Cd1 Te1 in Pbca, No. 61 by PET-OMat-S+D3(BJ) (machine-learned potential) (remark: doubtful: it relaxed to a cell whose proportions differ from the given one's by over 8%) => V/N 34 Å^3/atom; vs experiment: Cd1 Te1 (F-43m): volume = 34.01 Å³/atom (diffraction)
Al1 In2 P1 Sb2 in P3m1, No. 156, neutral vacancy on the In sublattice (site 2 of 4), pure-element reservoirs, 48-atom supercell by rev-vdW-DF2 (remark: doubtful: it includes the strain energy of another functional's geometry) => ΔE_f 1.7 eV
F6 Ir1 Li1 in R-3, No. 148, (10-10) face, thickness t = 4.5 Å by DFT-LDA => N(E) within ~0.2 eV of E_F 0.826 states/eV per atom, spin polarization ratio near the Fermi energy -99.94 %, maximum site-projected spin moment 1.242 μB
LaNb2Al4 in I4/mmm, V substituting for Nb, 1 in 8 by DFT (PBEsol) => N(E) within ~0.4 eV of E_F 0.720 states/eV per atom
F14 In2 Lu1 Sc3 in Imm2, No. 44 by HSE06 hybrid DFT => median of the optical transition energies 10.24 eV
Ir1 Mn1 Sn1 Ti1 in F-43m, No. 216, (1 1 0) face, thickness t = 4.4 Å by r2SCAN meta-GGA (remark: doubtful) => avg. NN distance r_NN 2.596 Å, height difference between the highest and lowest nuclei in the film 3.126 Å, shortest interatomic distance d_min 2.521 Å
Ge3 Ni1 Y2 in P6/mmm, No. 191 by DFT (PBEsol) => unit-cell parameter a 8.129 Å, unit-cell parameter c 3.999 Å, mass density 6.594 g/cc, avg. NN distance r_NN 2.528 Å, average bond length from Y to its 12 closest atoms 3.084 Å
Ni1 Pd4 Pt4 in I4/mmm, No. 139 by EAM (force field) => C44 92.61 GPa, highest phonon frequency at q = 0 for the cell used in the calculation 196.4 cm-1, formation energy referenced to the I4/mmm phases of Pd4Ni5 and Pd4Pt5 -30.86 meV/atom, polycrystalline Poisson's ratio ν (Hill average) 0.381, longitudinal wave velocity of the polycrystalline aggregate 4.658 km s⁻¹, v_t (polycrystal) 2.041 km s⁻¹
Se1 Si1 Y2 in R-3m, No. 166, (11-20) face, thickness t = 6.1 Å by mBEEF => N(E) within ~0.2 eV of E_F 0.724 states/eV per atom
2H-YCuO2 in P63/mmc, No. 194, W atom occupying a Cu lattice site, substituted fraction x = 1/8 by HSE06 hybrid DFT (remark: doubtful: it includes the strain energy of another functional's geometry) => energy of substitution 4.1 eV
Li1 S1 Se1 Tl1 in I212121, No. 24 by optB88-vdW (remark: doubtful: it includes the strain energy of another functional's geometry) => heat of formation -0.7 eV per atom
Ir1 La2 Pd1 in Amm2, No. 38 by r2SCAN meta-GGA => V/N 25 Å^3/atom
Br5 Na2 Tl3 in C2/m, No. 12 by DFT (PBEsol) => directionally averaged hole effective mass (harmonic mean) 0.979 m_0, Hill shear modulus 8.30 GPa, aggregate Young's modulus Y (VRH) 21.73 GPa, polycrystalline Poisson's ratio ν (Hill average) 0.310, longitudinal wave velocity of the polycrystalline aggregate 2.322 km s⁻¹
AuIn3 in Pmmn, (100) surface, 10.4 Å film by HSE06 hybrid DFT => N(E) within ~0.2 eV of E_F 0.370 states/eV per atom
Mo1 N6 Ta5 in P31m, No. 157, neutral H interstitial defect, supercell size: 36 atoms by HSE06 hybrid DFT => N(E) within ~0.4 eV of E_F 0.265 states/eV per atom
Co8 Rh1 Ti3 in P2/m, No. 10 by r2SCAN meta-GGA (remark: doubtful) => V/N 12 Å^3/atom
Br3 Cl1 Mo1 O1 in P1, No. 1 by r²SCAN+rVV10 => heat of formation -1.2 eV per atom
As1 Cl1 Te1, 2D slab by DFT (PBEsol) => unit-cell parameter a 3.861 Å, thickness between the outermost atoms 3.125 Å
Ag1 Y4 in I4/mmm, No. 139, (1 0 1) face, thickness t = 10.4 Å by SOGGA => vacuum work function 2.9 eV
Nb2 Ta1 Zr1 in P4/mmm, No. 123, neutral Zr antisite on the Ta site, pure-element reservoirs, 32-atom supercell by PET-MAD-S 1.6 (machine-learned potential) => ΔE_f 0.5 eV
Ti3Sn in Pm-3m by vdW-DF2 => N(E) within ~0.4 eV of E_F 1.638 states/eV per atom
Co1 Cr1 Ni2 S4 in P-42m, No. 111 by DFT (PBEsol) => V/N 17 Å^3/atom
Br4 Cd1 Ge1 in C2/m, No. 12, 2D slab, 1L by N12 => computed electronic band gap 2.7 eV
Pd4 Te1 in P-421c, No. 114 by HSE06 hybrid DFT => N(E) within ~0.4 eV of E_F 0.320 states/eV per atom, highest phonon frequency at q = 0 for the cell used in the calculation 218.3 cm-1